Calculated properties

ZrTe2 [P-3c1]
functional: r2SCAN+rVV10
mean atomic volume: 33 Å³ per atom

RhPtAl4 [P4/mmm]
functional: r2SCAN
mean atomic volume: 17 Å³ per atom

NdCo2Al [R-3m]
functional: r2SCAN
mean atomic volume: 17 Å³ per atom

Fe2Ni2S [I4/m]
functional: r2SCAN
mean atomic volume: 14 Å³ per atom

Ir3InN [Pm-3m]
functional: r2SCAN
mean atomic volume: 14 Å³ per atom

BaLaZnTaO6 [P2_1]
functional: HSE06
mean atomic volume: 13 Å³ per atom

Ca3Ni20Ge6 [Fm-3m]
functional: r2SCAN
mean atomic volume: 13 Å³ per atom

Zr3Al [Pm-3n]
functional: r2SCAN
mean atomic volume: 21 Å³ per atom
observed: Zr3Al (Pm-3m): volume = 21.18 Å³/atom (diffraction)

TiAs2O5 [C2]
functional: HSE06
mean atomic volume: 22 Å³ per atom

Ag3BiRu2(SO4)6 [C2]
functional: r2SCAN+U
mean atomic volume: 13 Å³ per atom

MnNiAl2 [R-3m]
functional: r2SCAN
mean atomic volume: 13 Å³ per atom

K12Hg2BiTe5 [R-3m]
functional: r2SCAN+rVV10
mean atomic volume: 42 Å³ per atom